Simulation summary

compound & space group & system & method & result & experimental value \\
\hline
PbGeO2 & P4/nmm & - & r2SCAN+rVV10 & hole effective mass (harmonic mean over directions) 1.533 m0 & - \\
Hf2Ba2Se3Te3 & P-6m2 & - & PBEsol & volume per atom 31.1 Å³ per atom & - \\
WRuIrCo & Pmmm & +0.75% uniaxial strain along [100] & PBEsol & lowest Γ-point phonon frequency excluding acoustic modes (imaginary reported as negative) 98.57 cm⁻¹ & - \\
L11 PtCo & R-3m & spins antiparallel between neighbouring (11-20) planes & PBE & total magnetic moment per atom 0.00 μB per atom & PtCo (P4/mmm): net moment = 1.2 μB/atom \\